Relaxed structures from a DFT study of Ir on Ti's site in PbTiO3 (P4mm)

They can include metastable forms and reference structures, such as a clean host or a free molecule. Learned potentials proposed many of the starting structures, and made any amorphous part.

A periodic cell (IrO36Pb12Ti11, charge +2, net moment 3 μB), relaxed in HSE06 with forces of up to 0.24 eV/Å left:
60
Lattice="7.6846 -3.8423 4.4826 3.8423 7.6846 -4.4826 -3.8423 7.6846 4.4826" pbc="T T T"
O 3.839 5.755 -2.787
Ti 5.773 5.732 -2.377
O 5.773 5.752 -0.657
O 1.933 5.81 -0.575
O 1.897 9.62 -0.633
O 1.917 1.917 -0.378
Pb 3.95 3.952 0.038
Pb 11.42 3.733 0.077
Pb 7.688 3.844 0.133
Pb 3.827 7.706 0.119
Pb 7.673 7.691 0.13
Pb 3.843 11.508 0.131
Pb -0.039 7.729 0.175
Pb -0.024 11.477 0.182
O 1.917 0.013 1.606
O 0.014 1.927 1.617
O 3.83 1.913 1.591
O 1.927 3.833 1.591
O 3.843 5.771 1.633
O 5.758 -0.011 1.684
O 7.689 1.914 1.728
O 5.75 3.847 1.661
O 9.611 3.846 1.688
O -0.01 5.763 1.688
O 7.676 5.772 1.684
O 1.924 7.694 1.691
O 5.759 7.703 1.67
O 3.858 9.605 1.68
O 1.924 11.513 1.701
Ir 1.924 1.925 1.772
O -0.027 9.595 1.8
Ti 5.796 1.932 2.115
Ti 1.928 5.794 2.103
Ti 5.754 5.777 2.143
Ti 9.562 5.768 2.134
Ti 9.608 1.928 2.19
Ti 1.942 9.599 2.184
Ti 5.763 9.594 2.2
Ti -1.918 9.605 2.323
O 1.942 1.936 3.558
O 5.768 1.929 3.838
O 1.943 5.775 3.825
O 5.728 -1.923 3.888
O -1.93 5.714 3.902
O 5.747 5.763 3.86
O 1.97 9.591 3.9
O 5.777 9.59 3.925
Pb 7.566 0.123 4.541
Pb 0.133 7.574 4.533
Pb 3.874 3.871 4.667
Pb 3.887 7.651 4.669
O 5.756 0.005 6.138
O 0.005 5.752 6.128
O 3.829 1.921 6.181
O 1.924 3.826 6.182
O 5.749 3.866 6.267
O 3.868 5.749 6.26
O 5.758 7.649 6.298
Ti 5.747 1.916 6.668
Ti 1.923 5.748 6.654

A periodic cell (IrO36Pb12Ti11, charge +1, net moment 2 μB), relaxed in HSE06:
60
Lattice="7.6846 -3.8423 4.4826 3.8423 7.6846 -4.4826 -3.8423 7.6846 4.4826" pbc="T T T"
Pb 3.751 7.595 -4.364
O 3.819 5.732 -2.779
Ti 5.769 5.759 -2.375
O 5.783 5.772 -0.655
O 1.915 5.818 -0.577
O 1.904 9.622 -0.634
O 1.915 1.916 -0.375
Pb 7.685 3.846 0.135
Pb 3.934 3.937 0.072
Pb 3.826 7.7 0.117
Pb 7.68 7.695 0.123
Pb 3.839 11.511 0.132
Pb -0.032 7.722 0.178
Pb -0.019 11.482 0.191
O 1.919 -0.043 1.599
O -0.045 1.927 1.611
O 3.887 1.916 1.579
O 1.929 3.888 1.586
O 3.861 5.796 1.633
O 5.774 -0.032 1.689
O 7.681 1.901 1.712
O 9.582 3.831 1.693
O 5.777 3.865 1.66
O -0.024 5.787 1.695
O 7.685 5.785 1.666
O 1.925 7.697 1.676
O 5.773 7.715 1.655
O 3.862 9.604 1.672
O 1.924 11.508 1.691
Ir 1.923 1.923 1.776
O -0.029 9.595 1.802
Ti 5.766 1.933 2.115
Ti 1.932 5.766 2.104
Ti 5.771 5.782 2.132
Ti 9.591 5.77 2.13
Ti 9.591 1.926 2.187
Ti 1.945 9.597 2.174
Ti 5.767 9.596 2.196
Ti -1.921 9.603 2.323
O 1.944 1.935 3.553
O 5.747 1.946 3.838
O 1.958 5.754 3.826
O 5.722 -1.929 3.887
O -1.938 5.704 3.902
O 5.759 5.77 3.85
O 1.984 9.585 3.889
O 5.768 9.574 3.918
Pb 7.584 0.107 4.578
Pb 0.114 7.589 4.57
Pb 3.874 3.872 4.662
Pb 3.876 7.65 4.671
O 5.738 0.025 6.143
O 0.016 5.727 6.132
O 3.829 1.934 6.173
O 1.928 3.82 6.173
O 5.747 3.873 6.268
O 3.87 5.738 6.262
O 5.745 7.638 6.297
Ti 5.745 1.917 6.667
Ti 1.923 5.744 6.654

A periodic cell (IrO36Pb12Ti11, net moment 1 μB), relaxed in HSE06:
60
Lattice="7.6846 -3.8423 4.4826 3.8423 7.6846 -4.4826 -3.8423 7.6846 4.4826" pbc="T T T"
Pb 3.791 7.596 -4.33
O 3.818 5.713 -2.772
Ti 5.777 5.748 -2.351
O 1.911 9.629 -0.655
O 5.778 5.738 -0.619
O 1.905 5.804 -0.591
O 1.91 1.905 -0.407
Pb -0.072 3.946 0.127
Pb 3.893 3.941 0.109
Pb 7.684 3.852 0.133
Pb 3.878 7.747 0.075
Pb 7.625 7.743 0.064
Pb 3.888 11.472 0.091
Pb -0.028 7.725 0.178
Pb -0.005 11.48 0.191
O -0.051 1.933 1.63
O 3.893 1.913 1.608
O 3.866 5.812 1.647
O 5.782 7.716 1.643
O 1.918 -0.097 1.686
O 5.773 -0.034 1.695
O 7.68 1.901 1.697
O 9.587 3.826 1.684
O 1.929 3.942 1.668
O 5.775 3.863 1.664
O -0.025 5.807 1.696
O 7.684 5.779 1.652
O 1.921 7.715 1.661
O 3.867 9.604 1.663
O 1.92 11.491 1.683
Ir 1.923 1.925 1.788
O -0.032 9.595 1.784
Ti 5.761 1.929 2.109
Ti 1.94 5.778 2.121
Ti 5.776 5.784 2.121
Ti 9.589 5.783 2.104
Ti 9.589 1.917 2.174
Ti 1.937 9.596 2.173
Ti 5.771 9.598 2.177
Ti -1.937 9.587 2.302
O 1.95 1.942 3.67
O 5.749 1.944 3.835
O 5.774 5.784 3.838
O 5.743 -1.942 3.889
O -1.949 5.716 3.885
O 1.955 5.791 3.855
O 1.976 9.581 3.891
O 5.782 9.579 3.897
Pb 3.802 3.816 4.592
Pb 0.077 7.582 4.607
Pb 3.872 7.636 4.665
O 5.74 0.036 6.134
O 3.827 1.936 6.142
O 1.936 3.821 6.16
O 0.023 5.711 6.154
O 5.742 3.869 6.254
O 3.863 5.744 6.25
O 5.739 7.64 6.276
Ti 5.744 1.924 6.65
Ti 1.93 5.743 6.656

A periodic cell (IrO36Pb12Ti11, charge -1), relaxed in HSE06 with forces of up to 0.11 eV/Å left:
60
Lattice="7.6846 -3.8423 4.4826 3.8423 7.6846 -4.4826 -3.8423 7.6846 4.4826" pbc="T T T"
Pb 3.794 7.628 -4.291
O 3.811 5.719 -2.771
Ti 5.785 5.735 -2.358
O 5.771 5.724 -0.621
O 1.897 5.776 -0.584
O 1.879 9.634 -0.618
O 1.901 1.896 -0.432
Pb 3.918 7.788 0.03
Pb 3.95 11.411 0.014
Pb 3.892 3.917 0.145
Pb 7.688 3.857 0.141
Pb -0.076 3.912 0.168
Pb -0.032 7.722 0.174
Pb 0.001 11.485 0.186
O 3.878 5.81 1.647
O 7.675 5.78 1.638
O 1.921 7.718 1.646
O 5.781 7.722 1.626
O 3.863 9.609 1.645
O 1.916 -0.111 1.706
O 5.791 -0.038 1.696
O -0.111 1.932 1.714
O 3.949 1.911 1.702
O 7.692 1.89 1.681
O 9.566 3.821 1.704
O 5.793 3.86 1.678
O 1.935 3.957 1.696
O -0.022 5.804 1.701
O 1.909 11.492 1.679
Ir 1.924 1.926 1.766
O -0.031 9.597 1.766
Ti 5.763 1.921 2.134
Ti 1.949 5.789 2.109
Ti 5.789 5.789 2.113
Ti 9.581 5.792 2.129
Ti 5.77 9.606 2.148
Ti 9.585 1.906 2.181
Ti 1.927 9.601 2.151
Ti -1.952 9.573 2.284
O 1.956 1.97 3.784
O 5.796 5.806 3.83
O 5.757 -1.962 3.874
O 5.784 1.926 3.872
O -1.96 5.747 3.881
O 1.951 5.807 3.85
O 1.968 9.582 3.87
O 5.785 9.595 3.865
Pb 3.74 0.118 4.495
Pb 3.737 3.738 4.507
Pb 0.062 7.596 4.639
Pb 3.871 7.628 4.663
O 3.829 1.946 6.125
O 1.934 3.823 6.125
O 5.729 0.044 6.159
O 5.755 3.868 6.246
O 0.029 5.721 6.159
O 3.861 5.745 6.239
O 5.743 7.639 6.258
Ti 5.746 1.935 6.645
Ti 1.934 5.738 6.642

A periodic cell (IrO36Pb12Ti11, charge -2, net moment 1 μB), relaxed in HSE06 with forces of up to 0.20 eV/Å left:
60
Lattice="7.6846 -3.8423 4.4826 3.8423 7.6846 -4.4826 -3.8423 7.6846 4.4826" pbc="T T T"
Pb 3.825 7.667 -4.325
O 3.827 5.714 -2.816
Ti 5.762 5.727 -2.311
O 1.879 1.884 -0.752
O 1.933 5.695 -0.642
O 5.712 5.688 -0.574
O 1.93 9.615 -0.608
Pb 7.683 3.842 0.147
Pb 0.023 7.676 0.117
Pb 3.956 7.812 0.093
Pb 7.577 7.808 0.093
Pb 3.942 11.416 0.086
Pb 0.011 11.534 0.103
Pb -0.016 3.837 0.182
Pb 3.824 3.869 0.231
O 7.699 1.903 1.646
O -0.007 9.609 1.623
O 5.796 -0.004 1.689
O -0.114 1.912 1.736
O 5.798 3.841 1.714
O 9.577 3.82 1.686
O 0.013 5.804 1.682
O 3.868 5.786 1.726
O 7.676 5.763 1.658
O 1.916 7.718 1.669
O 5.781 7.671 1.733
O 3.814 9.612 1.748
O 1.91 11.507 1.656
O 1.894 -0.127 1.786
O 1.927 3.967 1.846
Ir 1.917 1.917 1.942
O 3.956 1.916 1.91
Ti 9.605 1.894 2.12
Ti 9.595 5.781 2.139
Ti 1.883 9.613 2.147
Ti 5.764 9.62 2.083
Ti 5.767 1.906 2.193
Ti 1.93 5.797 2.182
Ti 5.78 5.76 2.161
O 5.81 9.646 3.83
O 5.827 -1.91 3.867
O 5.865 1.87 3.933
O -1.886 5.831 3.851
O 5.808 5.77 3.882
O 1.873 5.852 3.92
O 1.85 9.624 3.874
O 1.906 1.926 4.328
Pb 3.702 3.714 4.535
Pb 3.823 7.687 4.591
Pb -0.041 7.652 4.691
O 5.771 3.832 6.086
O 3.822 5.764 6.086
O 5.749 7.68 6.083
O 5.758 0.032 6.182
O 3.875 1.939 6.183
O 1.931 3.875 6.193
O 0.012 5.751 6.213
Ti 5.729 5.734 6.508
Ti 5.788 1.942 6.606
Ti 1.93 5.778 6.625

A periodic cell (IrO36Pb12Ti11, charge -3), relaxed in HSE06 with forces of up to 0.11 eV/Å left:
60
Lattice="7.6846 -3.8423 4.4826 3.8423 7.6846 -4.4826 -3.8423 7.6846 4.4826" pbc="T T T"
Pb 3.834 7.691 -4.384
O 3.854 5.714 -2.842
Ti 5.765 5.763 -2.276
O 1.946 5.637 -0.723
O 2.012 9.609 -0.604
O 5.718 5.744 -0.536
Pb 0.046 3.773 0.148
Pb 0.08 7.625 0.067
Pb 3.978 7.824 0.149
O 5.674 9.587 0.125
Pb 0.031 11.57 0.063
Pb 7.687 3.849 0.158
Pb 7.588 7.768 0.168
Pb 3.921 11.437 0.159
Pb 3.728 3.8 0.263
O 0.01 9.607 1.524
O 7.701 1.918 1.606
O 5.798 0.029 1.663
O -0.066 1.907 1.714
O 5.803 3.833 1.718
O 9.589 3.838 1.675
O 0.051 5.793 1.655
O 7.694 5.765 1.677
O 1.913 7.716 1.698
O 1.906 11.525 1.668
O 1.878 -0.102 1.819
O 3.863 5.784 1.771
O 5.783 7.645 1.849
Ir 1.967 1.939 1.875
O 3.774 9.616 1.901
Ti 9.627 1.888 2.033
O 1.946 3.968 1.95
O 3.967 1.932 2.09
Ti 9.65 5.774 2.141
Ti 5.746 9.618 2.111
Ti 5.777 1.898 2.225
Ti 5.766 5.73 2.187
Ti 1.923 5.796 2.24
Ti 1.847 9.624 2.156
O -2.037 9.441 3.475
O 5.88 -1.846 3.837
O -1.844 5.898 3.804
O 5.808 5.712 3.908
O 1.707 9.642 3.886
O 5.84 9.686 3.916
O 5.954 1.81 3.963
O 1.826 5.851 3.973
Pb 3.643 3.666 4.517
Pb 3.781 7.727 4.541
Pb -0.187 7.792 4.668
O 5.786 3.783 5.933
O 3.786 5.769 5.951
O 5.753 7.688 5.979
O 5.785 0.017 6.184
O 3.895 1.926 6.225
O -0.004 5.763 6.25
O 1.926 3.9 6.259
Ti 5.71 5.71 6.28
Ti 5.82 1.94 6.553
Ti 1.912 5.818 6.586

A periodic cell (IrO36Pb12Ti11, charge +5), relaxed in HSE06 with forces of up to 0.18 eV/Å left:
60
Lattice="7.6846 -3.8423 4.4826 3.8423 7.6846 -4.4826 -3.8423 7.6846 4.4826" pbc="T T T"
O 3.861 5.778 -2.794
Ti 5.766 5.645 -2.39
Ti 1.953 5.749 -2.265
O 5.716 5.682 -0.658
O 1.873 9.623 -0.632
O 1.968 5.783 -0.547
O 1.918 1.915 -0.339
Pb 11.373 3.696 0.106
Pb 7.703 3.838 0.13
Pb 3.997 3.982 0.079
Pb 3.825 7.728 0.136
Pb -0.07 7.757 0.15
Pb 3.84 11.497 0.149
Pb 7.674 7.694 0.172
Pb -0.044 11.452 0.155
O 1.923 0.083 1.531
O 3.78 1.912 1.51
O 1.933 3.768 1.498
O 0.078 1.928 1.561
O 3.82 5.752 1.637
O 5.747 -0.008 1.676
Ir 1.933 1.927 1.713
O 7.716 1.918 1.746
O 5.728 3.827 1.678
O 9.637 3.855 1.702
O -0.005 5.739 1.677
O 7.654 5.765 1.7
O 1.928 7.709 1.686
O 5.748 7.704 1.698
O 3.853 9.614 1.698
O 1.924 11.501 1.703
O -0.031 9.589 1.816
Ti 5.882 1.92 2.095
Ti 9.497 5.762 2.138
Ti 1.906 5.881 2.073
Ti 5.729 5.785 2.159
Ti 1.93 9.599 2.204
Ti 5.764 9.607 2.211
Ti -1.904 9.612 2.335
O 1.965 1.951 3.465
O 5.824 1.868 3.83
O 1.874 5.848 3.808
O 5.758 -1.935 3.906
O -1.928 5.751 3.916
O 5.729 5.761 3.874
O 1.929 9.591 3.926
O 5.834 9.655 3.946
Pb 7.509 0.157 4.572
Pb 0.181 7.533 4.578
Pb 3.884 3.882 4.694
Pb 3.911 7.629 4.667
O 5.758 -0.006 6.13
O -0.009 5.766 6.128
O 3.823 1.918 6.168
O 1.922 3.832 6.177
O 3.871 5.75 6.246
O 5.742 3.865 6.257
O 5.769 7.646 6.318
Ti 5.739 1.945 6.681
Ti 1.945 5.735 6.668

A periodic cell (IrO36Pb12Ti11, charge +5), relaxed in DD-RSH-CAM with forces of up to 0.13 eV/Å left:
60
Lattice="7.6846 -3.8423 4.4826 3.8423 7.6846 -4.4826 -3.8423 7.6846 4.4826" pbc="T T T"
O 3.854 5.776 -2.796
Ti 5.761 5.648 -2.388
Ti 1.944 5.741 -2.263
O 5.711 5.681 -0.672
O 1.967 5.779 -0.557
O 1.876 9.622 -0.649
O 1.919 1.916 -0.355
Pb 7.702 3.837 0.149
Pb 3.994 3.976 0.124
Pb 11.37 3.699 0.159
Pb 3.826 7.732 0.156
Pb 7.673 7.697 0.195
Pb -0.07 7.759 0.164
Pb -0.044 11.449 0.173
Pb 3.838 11.494 0.166
O 1.921 0.077 1.481
O 0.067 1.928 1.531
O 3.794 1.91 1.481
O 1.935 3.773 1.454
O 3.826 5.76 1.634
O 5.75 -0.015 1.672
Ir 1.934 1.924 1.697
O 7.711 1.914 1.741
O 5.734 3.832 1.676
O 9.631 3.85 1.705
O -0.01 5.744 1.674
O 7.661 5.771 1.696
O 1.932 7.708 1.683
O 5.755 7.709 1.708
O 3.854 9.616 1.711
O 1.926 11.502 1.701
O -0.03 9.589 1.817
Ti 5.873 1.916 2.093
Ti 9.508 5.762 2.135
Ti 1.905 5.878 2.07
Ti 5.736 5.788 2.159
Ti 1.927 9.599 2.205
Ti 5.766 9.611 2.217
Ti -1.904 9.611 2.337
O 1.97 1.946 3.423
O 5.826 1.86 3.812
O 1.87 5.85 3.789
O 5.761 -1.935 3.9
O -1.931 5.757 3.909
O 5.728 5.76 3.861
O 1.925 9.59 3.916
O 5.844 9.665 3.939
Pb 7.512 0.152 4.613
Pb 0.178 7.538 4.617
Pb 3.882 3.884 4.715
Pb 3.912 7.627 4.685
O 5.753 0.001 6.134
O -0.007 5.763 6.13
O 3.825 1.922 6.17
O 1.924 3.834 6.183
O 3.868 5.748 6.245
O 5.739 3.867 6.256
O 5.767 7.644 6.318
Ti 5.738 1.951 6.685
Ti 1.944 5.732 6.673

A periodic cell (IrO36Pb12Ti11, charge +5), relaxed in DD-RSH-CAM with forces of up to 0.13 eV/Å left:
60
Lattice="7.6846 -3.8423 4.4826 3.8423 7.6846 -4.4826 -3.8423 7.6846 4.4826" pbc="T T T"
Pb 3.675 7.532 -4.222
O 3.855 5.779 -2.813
Ti 5.733 5.63 -2.352
Ti 1.93 5.711 -2.253
O 1.924 9.639 -0.661
O 5.594 5.584 -0.622
O 2.045 5.742 -0.546
O 1.934 1.889 -0.414
Pb -0.053 7.774 0.129
Pb -0.026 11.444 0.143
Pb 3.803 11.494 0.144
Pb 7.7 3.832 0.156
Pb 3.813 7.738 0.152
Pb 7.705 7.711 0.18
Pb 3.953 4.043 0.276
O 3.825 1.88 1.433
O 1.912 -0.008 1.457
O 0.024 1.868 1.499
O 1.993 3.828 1.503
O -0.001 5.753 1.637
O 5.726 -0.028 1.7
Ir 1.928 1.905 1.667
O 5.689 3.845 1.689
O 9.641 3.825 1.704
O 7.668 5.745 1.701
O 3.824 5.79 1.698
O 1.92 7.71 1.653
O 5.785 7.73 1.739
O 3.868 9.624 1.74
O 1.917 11.502 1.694
O 7.697 1.91 1.786
O -0.021 9.595 1.768
Ti 5.828 1.924 2.12
Ti 9.54 5.784 2.12
Ti 1.848 5.889 2.087
Ti 5.767 5.844 2.18
Ti 1.922 9.591 2.217
Ti 5.789 9.645 2.196
Ti -1.881 9.595 2.302
O 1.954 1.912 3.43
O 5.723 1.91 3.822
O 1.737 5.977 3.833
O 5.806 -2.069 3.908
O -1.911 5.798 3.861
O 5.776 5.802 3.883
O 1.895 9.561 3.922
O 5.938 9.782 3.929
Pb 7.571 0.113 4.508
Pb 3.921 3.883 4.643
Pb 0.156 7.496 4.736
Pb 3.884 7.629 4.702
O 5.762 0 6.121
O 3.834 1.939 6.114
O 1.928 3.837 6.134
O 5.752 3.874 6.199
O -0.026 5.769 6.185
O 3.867 5.769 6.24
O 5.776 7.658 6.294
Ti 5.752 1.956 6.637
Ti 1.979 5.678 6.682

A periodic cell (IrO36Pb12Ti11, charge +4, net moment 1 μB), relaxed in DD-RSH-CAM with forces of up to 0.17 eV/Å left:
60
Lattice="7.6846 -3.8423 4.4826 3.8423 7.6846 -4.4826 -3.8423 7.6846 4.4826" pbc="T T T"
O 3.848 5.77 -2.768
Ti 5.743 5.708 -2.363
O 5.756 5.769 -0.658
O 1.905 9.613 -0.66
O 1.876 5.768 -0.591
O 1.936 1.931 -0.403
Pb 3.945 3.951 0.038
Pb 11.417 3.72 0.063
Pb 7.689 3.847 0.145
Pb 3.816 7.704 0.144
Pb -0.045 7.762 0.127
Pb 7.663 7.677 0.16
Pb -0.023 11.465 0.193
Pb 3.817 11.505 0.166
Pb -0.159 3.997 0.262
O 1.968 0.019 1.498
O 3.833 1.861 1.509
O 0.021 1.973 1.501
O 1.871 3.839 1.505
O -0.02 5.759 1.648
O 5.763 -0.023 1.665
Ir 1.927 1.926 1.686
O 7.697 1.906 1.683
O 5.746 3.816 1.695
O 9.613 3.847 1.689
O 3.811 5.757 1.675
O 7.673 5.772 1.683
O 1.907 7.697 1.653
O 5.749 7.699 1.696
O 3.847 9.594 1.711
O 1.938 11.514 1.733
O -0.023 9.599 1.786
Ti 5.869 1.925 2.096
Ti 9.536 5.739 2.122
Ti 5.74 5.778 2.147
Ti 1.909 5.86 2.082
Ti 9.61 1.911 2.182
Ti 1.928 9.588 2.199
Ti 5.748 9.581 2.226
Ti -1.895 9.621 2.312
O 1.931 1.931 3.448
O 5.908 1.803 3.832
O 1.787 5.929 3.816
O 5.77 -1.878 3.912
O -1.859 5.767 3.909
O 5.747 5.76 3.85
O 1.92 9.507 3.907
O 5.769 9.583 3.936
Pb 3.923 7.641 4.631
Pb 3.89 3.881 4.746
Pb 0.173 7.543 4.755
O 5.771 0.018 6.138
O 0.018 5.778 6.141
O 3.835 1.929 6.212
O 1.926 3.833 6.22
O 5.75 3.868 6.248
O 3.873 5.745 6.254
O 5.767 7.646 6.285
Ti 5.732 1.963 6.689
Ti 1.97 5.725 6.689

A periodic cell (IrO36Pb12Ti11, charge +3, net moment 2 μB), relaxed in DD-RSH-CAM with forces of up to 0.32 eV/Å left:
60
Lattice="7.6846 -3.8423 4.4826 3.8423 7.6846 -4.4826 -3.8423 7.6846 4.4826" pbc="T T T"
O 3.837 5.756 -2.794
Ti 5.772 5.721 -2.376
O 5.764 5.743 -0.666
O 1.946 5.802 -0.582
O 1.901 9.616 -0.644
O 1.919 1.924 -0.401
Pb 11.413 3.727 0.104
Pb 3.96 3.947 0.082
Pb 3.814 7.704 0.149
Pb 7.696 3.84 0.168
Pb -0.041 7.738 0.197
Pb 7.687 7.682 0.165
Pb -0.031 11.468 0.201
Pb 3.829 11.515 0.156
O 1.925 3.833 1.543
O 1.91 0.009 1.571
O 0.008 1.932 1.568
O 3.836 1.915 1.554
O 3.843 5.766 1.63
O 5.757 -0.012 1.677
Ir 1.926 1.924 1.726
O 7.691 1.914 1.719
O 5.753 3.848 1.667
O 9.613 3.846 1.696
O -0.013 5.757 1.687
O 7.676 5.776 1.681
O 1.927 7.694 1.7
O 5.759 7.705 1.675
O 3.856 9.607 1.685
O 1.924 11.514 1.698
O -0.022 9.596 1.803
Ti 5.809 1.924 2.109
Ti 1.927 5.806 2.104
Ti 5.752 5.787 2.145
Ti 9.555 5.764 2.136
Ti 9.615 1.918 2.195
Ti 1.945 9.605 2.189
Ti 5.76 9.597 2.206
Ti -1.916 9.61 2.318
O 1.934 1.93 3.493
O 5.786 1.908 3.825
O 1.945 5.768 3.813
O 5.74 5.769 3.849
O 5.726 -1.914 3.885
O -1.936 5.708 3.897
O 1.981 9.609 3.896
O 5.779 9.592 3.922
Pb 7.556 0.129 4.588
Pb 0.131 7.573 4.551
Pb 3.886 3.888 4.7
Pb 3.889 7.647 4.694
O 5.755 0.007 6.142
O 0.004 5.754 6.128
O 3.828 1.921 6.178
O 1.926 3.829 6.191
O 3.865 5.748 6.25
O 5.746 3.866 6.268
O 5.755 7.653 6.292
Ti 5.738 1.923 6.678
Ti 1.92 5.744 6.66

A periodic cell (IrO36Pb12Ti11, charge +2, net moment 3 μB), relaxed in DD-RSH-CAM with forces of up to 0.42 eV/Å left:
60
Lattice="7.6846 -3.8423 4.4826 3.8423 7.6846 -4.4826 -3.8423 7.6846 4.4826" pbc="T T T"
O 3.836 5.755 -2.787
Ti 5.769 5.736 -2.377
O 5.769 5.753 -0.669
O 1.935 5.815 -0.587
O 1.901 9.619 -0.647
O 1.919 1.917 -0.387
Pb 11.42 3.732 0.093
Pb 7.687 3.842 0.147
Pb 3.95 3.952 0.053
Pb 3.818 7.699 0.144
Pb -0.039 7.73 0.19
Pb 7.68 7.683 0.155
Pb -0.025 11.477 0.198
Pb 3.833 11.515 0.157
O 1.917 0.011 1.589
O 0.015 1.926 1.6
O 3.83 1.913 1.575
O 1.927 3.835 1.574
O 3.843 5.773 1.635
O 5.76 -0.014 1.683
O 7.688 1.914 1.728
O 5.752 3.848 1.661
O 9.61 3.846 1.688
O -0.013 5.764 1.686
O 7.679 5.773 1.684
O 1.925 7.693 1.691
O 5.761 7.705 1.676
O 3.859 9.605 1.686
O 1.924 11.514 1.701
Ir 1.925 1.925 1.755
O -0.028 9.596 1.803
Ti 5.794 1.931 2.113
Ti 1.925 5.79 2.103
Ti 5.756 5.776 2.14
Ti 9.568 5.766 2.133
Ti 9.606 1.928 2.19
Ti 1.942 9.599 2.185
Ti 5.765 9.595 2.205
Ti -1.917 9.607 2.329
O 1.942 1.936 3.511
O 5.767 1.926 3.823
O 1.938 5.774 3.811
O 5.745 5.76 3.845
O 5.722 -1.92 3.877
O -1.927 5.709 3.89
O 1.971 9.591 3.887
O 5.779 9.592 3.916
Pb 0.134 7.574 4.547
Pb 7.568 0.125 4.554
Pb 3.882 3.88 4.693
Pb 3.888 7.652 4.684
O 5.755 0.005 6.138
O 0.004 5.75 6.131
O 3.83 1.922 6.185
O 1.925 3.827 6.187
O 5.749 3.868 6.272
O 3.869 5.748 6.265
O 5.758 7.648 6.3
Ti 5.748 1.915 6.669
Ti 1.922 5.748 6.657

A periodic cell (IrO36Pb12Ti11, charge +1, net moment 2 μB), relaxed in DD-RSH-CAM with forces of up to 0.21 eV/Å left:
60
Lattice="7.6846 -3.8423 4.4826 3.8423 7.6846 -4.4826 -3.8423 7.6846 4.4826" pbc="T T T"
Pb 3.753 7.597 -4.347
O 3.818 5.734 -2.779
Ti 5.766 5.761 -2.374
O 5.781 5.773 -0.666
O 1.917 5.823 -0.59
O 1.908 9.621 -0.647
O 1.917 1.916 -0.388
Pb 3.933 3.933 0.089
Pb 3.817 7.691 0.14
Pb 7.689 7.686 0.147
Pb 7.685 3.844 0.15
Pb -0.032 7.721 0.194
Pb -0.02 11.483 0.207
Pb 3.829 11.52 0.156
O 1.919 -0.048 1.584
O -0.049 1.927 1.594
O 3.892 1.915 1.565
O 1.928 3.893 1.57
O 3.86 5.795 1.635
O 5.775 -0.033 1.689
O 7.682 1.902 1.712
O 9.584 3.831 1.693
O 5.777 3.864 1.661
O -0.025 5.786 1.694
O 7.686 5.785 1.666
O 1.925 7.696 1.677
O 5.773 7.716 1.66
O 3.864 9.604 1.676
O 1.924 11.509 1.69
Ir 1.923 1.923 1.759
O -0.03 9.596 1.804
Ti 5.765 1.932 2.114
Ti 1.929 5.763 2.104
Ti 5.771 5.781 2.129
Ti 9.595 5.768 2.129
Ti 9.59 1.927 2.186
Ti 1.945 9.597 2.173
Ti 5.768 9.597 2.199
Ti -1.92 9.604 2.325
O 1.943 1.935 3.507
O 5.746 1.944 3.824
O 1.955 5.753 3.813
O 5.758 5.768 3.834
O 5.715 -1.927 3.874
O -1.935 5.698 3.889
O 1.987 9.585 3.875
O 5.769 9.576 3.907
Pb 7.587 0.105 4.594
Pb 0.113 7.593 4.587
Pb 3.883 3.881 4.688
Pb 3.876 7.653 4.687
O 5.739 0.023 6.145
O 0.014 5.729 6.136
O 3.83 1.934 6.177
O 1.929 3.821 6.177
O 5.747 3.874 6.274
O 3.871 5.739 6.268
O 5.746 7.638 6.3
Ti 5.746 1.916 6.667
Ti 1.921 5.745 6.654

A periodic cell (IrO36Pb12Ti11, net moment 1 μB), relaxed in DD-RSH-CAM:
60
Lattice="7.6846 -3.8423 4.4826 3.8423 7.6846 -4.4826 -3.8423 7.6846 4.4826" pbc="T T T"
Pb 3.795 7.603 -4.311
O 3.817 5.715 -2.773
Ti 5.774 5.747 -2.349
O 1.913 9.629 -0.668
O 5.776 5.738 -0.631
O 1.905 5.805 -0.605
O 1.911 1.906 -0.423
Pb -0.067 3.939 0.147
Pb 3.888 3.933 0.129
Pb 7.684 3.85 0.147
Pb 3.867 7.738 0.095
Pb 7.636 7.735 0.084
Pb 3.878 11.482 0.113
Pb -0.028 7.723 0.194
Pb -0.006 11.483 0.206
O -0.059 1.932 1.617
O 3.903 1.913 1.599
O 3.865 5.809 1.649
O 7.684 5.778 1.649
O 5.782 7.718 1.642
O 1.918 -0.103 1.677
O 5.774 -0.035 1.694
O 7.681 1.901 1.696
O 9.587 3.826 1.685
O 1.929 3.947 1.66
O 5.776 3.862 1.664
O -0.026 5.805 1.696
O 1.92 7.715 1.663
O 3.868 9.605 1.663
O 1.919 11.491 1.682
Ir 1.924 1.925 1.788
O -0.031 9.596 1.783
Ti 5.763 1.928 2.109
Ti 1.938 5.779 2.122
Ti 5.777 5.784 2.115
Ti 9.59 5.782 2.104
Ti 9.588 1.917 2.173
Ti 1.937 9.596 2.172
Ti 5.772 9.6 2.174
Ti -1.936 9.588 2.302
O 1.949 1.941 3.647
O 5.747 1.941 3.822
O 1.953 5.789 3.842
O 5.774 5.784 3.819
O 5.737 -1.942 3.874
O -1.949 5.714 3.871
O 1.979 9.581 3.875
O 5.783 9.581 3.881
Pb 3.812 3.825 4.614
Pb 0.073 7.59 4.627
Pb 3.871 7.637 4.681
O 5.742 0.035 6.138
O 3.828 1.937 6.142
O 1.937 3.821 6.158
O 0.021 5.715 6.158
O 5.745 3.87 6.258
O 3.863 5.746 6.253
O 5.74 7.639 6.275
Ti 5.744 1.925 6.649
Ti 1.93 5.742 6.654
